In experiments on unstrained CuGaS2 (chalcopyrite, I-42d), the band gap is 2.4 eV.
Q: What does PBEsol give for chalcopyrite CuGaS2 (-0.75% biaxial strain in the (001) plane)?
A: The calculated smallest valence-to-conduction band gap at the same k-point is 0.842 eV.

Q: What does r2SCAN0 give for trigonal SrSbBiO6 (space group P312) (+3% uniaxial strain along [11-20])?
A: The calculated smallest valence-to-conduction band gap at the same k-point is 4.250 eV.